Within HSEsol, orthorhombic zinc diphosphide (ZnP₂) [Pna2₁] is found to have a mean atomic volume of 19.4 Å^3/atom. In experiments on ZnP2 (P43212), the volume is 19.82 Å³/atom (diffraction).
tetragonal KLiSe [P4/nmm] was studied in HSE06 hybrid DFT, where its mean atomic volume equals 24.4 Å^3/atom. Measurements on it find a volume of 24.62 Å³/atom (diffraction).
Within r²SCAN+D4, monoclinic Li₂YBiI₆ [P2₁/m] is found to have a mean atomic volume of 37.9 Å^3/atom.
monoclinic NaFePd₂O₆ [P2₁/m] was studied in r²SCAN+U, where its mean atomic volume equals 13.0 Å^3/atom.